Calculated properties

Task: estimate the PBEsol result for Cu2LiSc2 (I4/mmm) (in the Sc2PtCu2 lattice).
Answer: K0 86 GPa

Task: estimate the PET-OMat-S (machine-learned potential) result for TaRb3SeTe3 (R3m).
Answer: C44 6.75 GPa, Poisson's ratio from the Hill-averaged bulk and shear moduli 0.316, longitudinal sound speed in the polycrystalline material 1.988 km/s, isotropic aggregate VS 1.030 km/s and Debye temperature from elastic constants 97.34 K

Q: What does rVV10 give for WSnSSe3 (Pm)?
A: The average DOS within approximately ±0.2 eV of the Fermi level is 0.235 states/eV per atom.

In experiments on C24H16S2 (P21/c) at ambient pressure, the volume is 10.14 Å³/atom (293 K, diffraction).
Q: What does r2SCAN+D3(BJ) give for C24H16S2 (P2_1/c) (P = 1.5 GPa)?
A: The V/N is 8.8 Å³/atom.

Q: What does r2SCAN give for Mn2VSi (P4/mmm) (+1.5% (001) biaxial strain) (remark: doubtful)?
A: The total magnetic moment per atom is 0.79 μ_B/atom.

Q: What does PBEsol+DMFT give for RuPd2Au6 (Immm)?
A: The maximum long-time d-shell magnetic moment in the paramagnetic phase is 1.508 μ_B, the max. d-shell μ_inst is 2.002 μ_B and the mass enhancement factor is 2.240.

Q: What does HSE06 give for Na2SiN2 (C2/m) (in the Na2CN2 lattice)?
A: The calculated minimum vertical band gap is 2.260 eV.

Q: What does r2SCAN+D3(BJ) give for Ga4Li4Se7Te (P3m1)?
A: The formation energy from the elements is -0.60 eV per atom.